Simulation summary

BiPbRb (P6<sub>3</sub>mc, No. 186) (on the lattice of RbSnBi) was studied in N12, where its elastic constant C44 equals 11.05 GPa, its Poisson's ratio (Hill average) equals 0.284, its longitudinal speed of sound in a polycrystal equals 2.208 km/s, its transverse speed of sound in a polycrystal equals 1.213 km/s and its elastic Debye temperature equals 116.4 K. NiAl7 (I4/mmm) was studied in MACE-MPA-0 (machine-learned potential), where its elastic constant C44 equals 23.70 GPa, its Poisson's ratio (Hill average) equals 0.378, its longitudinal speed of sound in a polycrystal equals 6.298 km/s, its transverse speed of sound in a polycrystal equals 2.787 km/s and its elastic Debye temperature equals 377.2 K. Within MACE-MPA-0 (machine-learned potential), SnNb<sub>3</sub>O<sub>6</sub> (P6<sub>3</sub>22, No. 182) is found to have an elastic constant C44 of 8.07 GPa and a Poisson's ratio (Hill average) of 0.384. Within SevenNet-l3i5 (machine-learned potential), CoPbBaGe<sub>2</sub> (I4mm, No. 107) is found to have an elastic constant C44 of 19.02 GPa, a Poisson's ratio (Hill average) of 0.343, a longitudinal speed of sound in a polycrystal of 3.378 km/s, a transverse speed of sound in a polycrystal of 1.650 km/s and an elastic Debye temperature of 192.9 K. TaSi<sub>5</sub>CGe<sub>5</sub> (P3m1, No. 156) was studied in PET-OMAD-S (machine-learned potential), where its elastic constant C44 equals 26.88 GPa, its Poisson's ratio (Hill average) equals 0.325, its longitudinal speed of sound in a polycrystal equals 5.094 km/s, its transverse speed of sound in a polycrystal equals 2.596 km/s and its elastic Debye temperature equals 322.6 K. GaRh<sub>6</sub>Ta (P4/mmm, No. 123) was studied in PET-OMat-S (machine-learned potential), where its elastic constant C44 equals 147.0 GPa, its Poisson's ratio (Hill average) equals 0.304, its longitudinal speed of sound in a polycrystal equals 5.325 km/s, its transverse speed of sound in a polycrystal equals 2.824 km/s and its elastic Debye temperature equals 385.4 K. Within PBEsol, rock-salt ZrN is found to have an elastic constant C44 of 124.6 GPa, a Poisson's ratio (Hill average) of 0.250, a longitudinal speed of sound in a polycrystal of 8.108 km/s, a transverse speed of sound in a polycrystal of 4.683 km/s and an elastic Debye temperature of 679.9 K. As measured, it has a C44 of 138 GPa (295 K, neutron scattering), a Poisson's ratio of 0.25 and a Debye temperature of 515 K (B1, calorimetric, computed per mole of metal atoms only, low-temperature specific heat). Sc5Co4In (P4/mmm) was studied in PET-OMat-S (machine-learned potential), where its elastic constant C44 equals 48.48 GPa, its Poisson's ratio (Hill average) equals 0.289, its longitudinal speed of sound in a polycrystal equals 5.173 km/s, its transverse speed of sound in a polycrystal equals 2.819 km/s and its elastic Debye temperature equals 365.4 K.